Computed values

Compound	Space group	Case	Theory	Result	experiment
Si2GeSn	P-4m2, #115	Pb-for-Sn substitution (Pb(Sn)), 12.5% Pb doping, +2.4% biaxial strain in the (001) plane	LDA	lattice constant a 4.144 Å; lattice constant c 5.648 Å; mean distance from the doped site to its 4 nearest neighbours 2.615 Å; change in volume per atom 0.398 %	-
tetragonal silicon disulfide	I-42d, #122	-	LDA	lattice constant a 5.371 Å; lattice constant c 8.618 Å; density 2.463 g/cm³; mean distance to the nearest neighbour 2.129 Å; shortest distance between two atoms 2.129 Å	a = 5.42, c = 8.718 Å (X-ray diffraction); SiS2 (Ibam): density 2020 kg/m³ (298 K)
V2NaO4	P2/m, #10	Li-for-Na substitution (Li(Na)), 1 of 4 replaced	PBE	lattice constant a 5.000 Å; lattice constant b 2.909 Å; lattice constant c 5.893 Å; mean distance from the doped site to its 6 nearest neighbours 2.389 Å; change in volume per atom -1.428 %	-
AlGaN2	P3m1, #156	Zn-for-Ga substitution (Zn(Ga)) (site 1 of 2), 1 of 8 replaced	r2SCAN	lattice constant a 3.140 Å; lattice constant c 10.23 Å; mean distance from the doped site to its 4 nearest neighbours 1.989 Å; change in volume per atom 0.252 %	-
Pb3S2Se	P-3m1, #164	-	PBE	lattice constant a 4.291 Å; lattice constant c 10.51 Å; density 7.577 g/cm³; mean distance to the nearest neighbour 3.021 Å; shortest distance between two atoms 3.008 Å	-
C15 V2Ta	Fd-3m, #227	-	r2SCAN	lattice constant a 7.101 Å	a = 7.16 Å (diffraction)
gallium nitride (GaN)	-	-	PBE	lattice constant a 3.221 Å; lattice constant c 5.248 Å	a = 3.19, c = 5.19 Å (wurtzite, 300 K)
Mo4SeS3Te4	-	two-dimensional structure	PBEsol	lattice constant a 6.659 Å; height between the outermost atoms 3.532 Å	-